DFT results

[HSE06@PBE] wurtzite cadmium(II) telluride (#186): theoretical E_g^dir = 1.289 eV [observed: CdTe (wurtzite, P63mc): band gap 1.53 eV (nanostructure, micro-photoluminescence)]
[DFT-LDA] MoS₆Sn₂ (#148) (remark: doubtful: the reference from which the result counts may be unsound): formation energy per atom = -0.60 eV/atom
[r2SCAN+rVV10] S₆Sn₂V (#164), at 3 GPa: net magnetization = 0.11 μB/atom
[GGA-PBE] MgCN2 (R-3m): minimum optical phonon frequency ω_min at the Γ point (imaginary modes negative) = 249.7 cm-1, orientationally averaged electronic relative permittivity ε_r,∞ = 3.320, long-wavelength refractive index n_∞ averaged over polarisation directions = 1.822, Δn (n_e − n_o) = 0.544
[GGA-PBE] Al₅As₄P (#160): direction-averaged hole mass m_h (harmonic mean) = 0.279 m₀
[GGA-PBEsol] Co2InSb (P21): mean atomic volume = 15.1 Å³/atom
[revPBE] GeSi (#166): theoretical band gap = 0.36 eV [observed: Si0.5Ge0.5 (alloy, amorphous): optical gap 1.45 eV (film, hydrogenated a-Si,Ge:H, about 50 at.% Ge, glow discharge, Tauc plot)]
[PBEsol+U] chromium thiobromide, sheet, uniaxial strain ε_yy = -1.2%, y in-plane and ⊥ shortest lattice vector: net magnetization = 1.00 μB/atom